Calculated properties

At the HISS level, CaGaAsO [P63mc] (+1.5% shear strain between [0001] and [1-100]) shows a calculated lowest direct band-gap energy E_dir of 3.048 eV, a hole conductivity effective mass (directional harmonic mean) of 0.240 m₀, a strain energy of 0.421 meV/atom and a shearing stress of 0.471 GPa.
At the HSE06+D3(BJ) level, trigonal AuGaSTe [P3m1] (remark: doubtful: it includes the strain energy of another functional's geometry) shows an enthalpy of formation of -0.03 eV per atom.
According to vdW-DF3-opt2, hexagonal Au2Nb [P6/mmm] (-3% biaxial strain in the (11-20) plane) has a N(E) within ~0.2 eV of EF of 0.320 states/eV per atom.
At the PBEsol level, Mn3Fe2Pd [P3m1] (on the lattice of Mn3Fe2Ni) shows a net magnetic moment μ of 0.25 μ_B/atom.
At the HSE06 level, tetragonal Co2Ge2La [I4/mmm] shows a calculated band gap Eg of 0.00 eV.
According to LDA, tetragonal Ni2P2U [P4/nmm] has a mean atomic volume of 13.5 Å3/atom.
At the PBEsol level, orthorhombic Al5InPd3Ru3 [Cmm2] shows a mean atomic volume of 14.1 Å3/atom.
At the LDA level, C5H8N4O4 [Cc] (at 4 GPa) shows a hole conductivity effective mass (directional harmonic mean) of 2.449 m₀.
According to HSE06, orthorhombic Co2FeRh [Pnma] (remark: doubtful: it relaxed to a cell whose proportions differ from the given one's by over 8%) has an enthalpy of formation of -0.22 eV per atom.
At the r2SCAN level, orthorhombic Pb3S2Te [Immm] shows an enthalpy of formation of -0.58 eV per atom.
At the BEEF-vdW level, trigonal Al3Cu4Ni2Pt [P3m1] shows a mean atomic volume of 14.6 Å3/atom.
At the PET-MAD-S 1.6+D3(BJ) (machine-learned potential) level, rhombohedral Po3Sb2 [R-3m] shows a Hill-averaged shear modulus GH of 15.46 GPa, a polycrystalline Young's modulus (Hill) of 41.50 GPa, an elastic constant C11 of 63.67 GPa, an elastic constant C12 of 27.30 GPa, an elastic constant C13 of 38.53 GPa and an elastic constant C33 of 58.15 GPa.
According to PBEsol, L12-ordered CoPt3 (+2% biaxial strain in the (110) plane, other dimensions held) has a N(E) within ~0.2 eV of EF of 1.436 states/eV per atom, a ⟨vF⟩ of 3.109 10⁵ m/s, an electron spin polarization in an energy window around EF of -44.59 %, a largest atomic spin magnetic moment of 2.098 μB and an average in-plane stress (tensile positive) of 10.96 GPa. When unstrained CoPt3 (L1_2 ordered, Pm-3m) is measured, the ordered moment is 1.64 μB (for Co, bulk, chemically ordered, polarized neutron scattering).
According to HSE06, monoclinic Cd4Mn6S3Se6Te [Pm] (spins ferromagnetic) has a net magnetic moment μ of 1.50 μ_B/atom.
According to PET-OMat-S (machine-learned potential), tetragonal Ge2Pd2U [I4/mmm] (remark: not the ground state) has an enthalpy of formation of -0.46 eV per atom.
According to r2SCAN, triclinic HLi2S4Sb [P1] (remark: doubtful) has an average electron effective mass of 0.91 m₀.
According to r²SCAN+D3(BJ), C10H9NO2 [P21] (at 2 GPa) has an a-axis lattice constant of 7.218 angstrom, a b-axis lattice constant of 3.988 angstrom, a c-axis length of 12.96 angstrom, a mass per unit volume of 1.571 g/cc, an average nearest-neighbor distance ⟨dNN⟩ of 1.147 angstrom and a shortest bond length from O to its first coordination sphere of 1.210 angstrom.
At the PBEsol level, tetragonal SrWO4 (strontium tungsten oxide) [I4_1/amd] shows a calculated band gap Eg of 4.47 eV.
At the r2SCAN level, Al3SbAs2 [P-3m1] (P3m1 order with 33% unlike pairs) shows an enthalpy of formation of -0.17 eV per atom.
At the DD-r²SCANH level, CsIrS2 [R3m] shows a calculated band gap Eg of 2.38 eV.
According to PBEsol, monoclinic CaNb2S6 [C2/m] has a B0 of 43 GPa.
According to PET-OMAD-S (machine-learned potential), hexagonal BaCd2 [P6/mmm] has an enthalpy of formation of -0.29 eV per atom.
According to HSE06, TiAl6 [C2/m] has a N(E) within ~0.2 eV of EF of 0.484 states/eV per atom, a Hill-averaged shear modulus GH of 24.60 GPa, a polycrystalline Young's modulus (Hill) of 67.69 GPa, a Poisson's ratio (Hill) of 0.376, a longitudinal sound velocity vl (polycrystalline) of 6.389 km s⁻¹ and a shear sound speed (polycrystalline) of 2.848 km s⁻¹.
According to PBEsol, Ta8Co2AlGa [P422] has a mean atomic volume of 16.0 Å3/atom.
According to r2SCAN, hexagonal Pt2Si (diplatinum silicide) [P6_3/mmc] has an enthalpy of formation of -0.44 eV per atom. In the lab, Pt2Si (I4/mmm) shows a formation enthalpy of -0.737 eV/atom (298 K).
At the DD-r²SCANH level, rhombohedral MgGeN2 (magnesium germanium nitride) [R-3m] shows a calculated band gap Eg of 4.43 eV. As measured, MgGeN2 (Pna21) has a band gap of 4.28 eV (film, optical transmittance).
At the SCAN+rVV10 level, CuAl6 [C2/m] (at 5 GPa) shows a N(E) within ~0.2 eV of EF of 0.314 states/eV per atom.
At the PET-OMat-S (machine-learned potential) level, tetragonal Cr2CuPt [P4/mmm] shows an enthalpy of formation of 0.08 eV per atom.
At the MACE-MPA-0 (machine-learned potential) level, PbMgLa2O5 [Immm] shows a Hill-averaged shear modulus GH of 33.80 GPa, a polycrystalline Young's modulus (Hill) of 91.39 GPa, a Poisson's ratio (Hill) of 0.352, a longitudinal sound velocity vl (polycrystalline) of 4.581 km s⁻¹, a shear sound speed (polycrystalline) of 2.189 km s⁻¹ and a Debye temperature from elastic wave velocities of 294.5 K.
At the SCAN+rVV10 level, monoclinic CdGa4Sb4Se [Cm] (remark: doubtful: it includes the strain energy of another functional's geometry) shows an enthalpy of formation of -0.23 eV per atom.
According to r2SCAN, tetragonal Br5CuFr2 [P4/mmm] has a mean atomic volume of 38.6 Å3/atom.
At the PBEsol level, PtCu5In4 [P3m1] shows a mean atomic volume of 16.9 Å3/atom.